First-principles data

| Crystal | Space group | Case | Functional | Cell volume per atom [Å^3/atom] | measured |
|---|---|---|---|---|---|
| Ca2Ge | Fm-3m | - | PET-OMAD-S (machine-learned potential) | 30.0 | Ca2Ge (P63mc): volume 31.39 Å³/atom (diffraction) |
| rock salt strontium selenide | - | -2.4% strain applied along the [110] axis | DFT-PBEsol | 29.4 | unstrained SrSe (Fm-3m): volume 30.23 Å³/atom (diffraction) |
| zinc blende gallium arsenide | - | P = 1.5 GPa | GFN1-xTB (tight binding) | 23.4 | GaAs (F-43m) at ambient pressure: volume 22.59 Å³/atom (diffraction) |
| Al2PSb | P3m1 | at 2 GPa | DFT-PBEsol | 23.9 | - |
| C2 Hf1 Nb1 | P4/mmm | m/n superlattice, m = 1, n = 1 | rev-vdW-DF2 | 11.8 | - |
| In2GaAs3 | P-3m1 | - | DFT (LDA) | 21.2 | - |
| rock-salt ScAs | Fm-3m | at 2 GPa | DFT-r2SCAN | 20.1 | ScAs (Fm-3m) at ambient pressure: volume 20.39 Å³/atom (diffraction) |
| beta-magnesium silicide | - | -1.5% strain applied along the [001] axis | LAK | 20.8 | unstrained Mg2Si (Fm-3m): volume 21.22 Å³/atom (diffraction) |
| vacancy-ordered double perovskite cesium hexachlorotungstate(IV) | Fm3̄m | - | DFT (LDA) | 25.2 | volume 29.87 Å³/atom (293 K, diffraction) |
| zinc-blende ZnSe | F-43m | -1% biaxial strain in the (111) plane | DFT-PBEsol | 22.0 | unstrained ZnSe (F-43m): volume 22.55 Å³/atom (diffraction) |
| Ti2Fe | I4/mcm | - | DFT-PBEsol | 14.4 | - |
| anatase TiO2 | I41/amd | -1% biaxial strain in the (001) plane | DFT-r2SCAN | 11.4 | unstrained TiO2 (I41/amd): volume 11.36 Å³/atom (diffraction) |